DFT results

Within r2SCAN+rVV10, a random alloy of PtₓNi₁₋ₓTe₂ (x = 0.5) (P3̄m1, #164) is found to have a mean atomic volume of 24 Å3/atom. ScZr₆Co₂ (Immm, #71) was studied in r2SCAN, where its mean atomic volume equals 20 Å3/atom. Within r2SCAN+U, Ca₃Mo₂O₇ (Cc, #9) is found to have a mean atomic volume of 13 Å3/atom. Within r2SCAN, a random alloy of FeₓAl₁₋ₓPt₃ (x = 0.75) (Pm3̄m, #221) is found to have a mean atomic volume of 15 Å3/atom. Within r2SCAN+rVV10, MgHg2Cd2Se5 (I-4m2) is found to have a mean atomic volume of 28 Å3/atom. A random alloy of (TiₓV₁₋ₓ)₂AlC (x = 0.75) (P6₃/mmc, #194) was studied in r2SCAN, where its mean atomic volume equals 13 Å3/atom. A random alloy of SrMo0.25Ru0.75O3 (Pm-3m) was studied in r2SCAN+U, where its mean atomic volume equals 12 Å3/atom. A random alloy of Cu₃As₀.₃₇₅Sb₀.₆₂₅Se₄ (I4̄2m, #121) was studied in r2SCAN, where its mean atomic volume equals 22 Å3/atom. Within r2SCAN+rVV10, CaMgBr₄ (C2/m, #12) is found to have a mean atomic volume of 29 Å3/atom. A random alloy of LaLuₓSc₁₋ₓO₃ (x = 0.5) (Pnma, #62) was studied in r2SCAN, where its mean atomic volume equals 14 Å3/atom. Within r2SCAN, CuMnO3F (Imma) is found to have a mean atomic volume of 9 Å3/atom. Within r2SCAN+rVV10, BaBiBSe₄ (C2/m, #12) is found to have a mean atomic volume of 28 Å3/atom. γ-dicalcium silicate (Pnma, #62) was studied in r2SCAN, where its mean atomic volume equals 14 Å3/atom. Experimentally, it has a volume of 13.81 Å³/atom (diffraction). A random alloy of ZnₓNi₁₋ₓCr₂O₄ (x = 0.5) (Fd3̄m, #227) was studied in r2SCAN+U, where its mean atomic volume equals 10 Å3/atom. Within r2SCAN, a random alloy of Ni₂Hf₀.₇₅Ta₀.₂₅Al (Fm3̄m, #225) is found to have a mean atomic volume of 14 Å3/atom. Tl₂ZrI₅Cl (I4mm, #107) was studied in r2SCAN+rVV10, where its mean atomic volume equals 38 Å3/atom. A random alloy of ZnV1.5Rh0.5O4 (I41/a) was studied in r2SCAN+U, where its mean atomic volume equals 11 Å3/atom. A random alloy of Sr₂Cu₀.₅Pd₀.₅O₃ (Immm, #71) was studied in r2SCAN, where its mean atomic volume equals 15 Å3/atom. A random alloy of Cu3AsS2Se2 (I-42m) was studied in r2SCAN, where its mean atomic volume equals 20 Å3/atom. A random alloy of Co₂Fe₀.₇₅Zr₀.₂₅Al (Fm3̄m, #225) was studied in r2SCAN, where its mean atomic volume equals 12 Å3/atom. Within r2SCAN+rVV10, Ca₆RhPt (Amm2, #38) is found to have a mean atomic volume of 30 Å3/atom. Within r2SCAN, NbRuRhCu (Pmmm) is found to have a mean atomic volume of 14 Å3/atom. Within r2SCAN+rVV10, a random alloy of AlSb₁₋ₓAsₓ (x = 0.509) (F4̄3m, #216) is found to have a mean atomic volume of 26 Å3/atom. Within r2SCAN, a random alloy of BaₓSr₁₋ₓO (x = 0.492) (Fm3̄m, #225) is found to have a mean atomic volume of 19 Å3/atom. A random alloy of GaₓRu₁₋ₓAs (x = 0.633) (F4̄3m, #216) was studied in r2SCAN, where its mean atomic volume equals 22 Å3/atom. Within r2SCAN, a random alloy of Ni21Sn2P1.333B4.667 (Fm-3m) is found to have a mean atomic volume of 10 Å3/atom. NiCoMnS₃ (P2₁/m, #11) was studied in r2SCAN+rVV10, where its mean atomic volume equals 17 Å3/atom. A random alloy of LaAuGe0.5Sn0.5 (P63mc) was studied in r2SCAN, where its mean atomic volume equals 25 Å3/atom. Within r2SCAN+rVV10, Mg₃ZnSe₄ (P4̄3m, #215) is found to have a mean atomic volume of 25 Å3/atom. germanium arsenide (R3m, #160) was studied in r2SCAN+rVV10, where its mean atomic volume equals 24 Å3/atom. Within r2SCAN, fergusonite YNbO4 (C2/c) is found to have a mean atomic volume of 12 Å3/atom. Experiment gives it a volume of 12.36 Å³/atom (diffraction). A random alloy of Ru0.5Mn0.5Si (P213) was studied in r2SCAN, where its mean atomic volume equals 13 Å3/atom.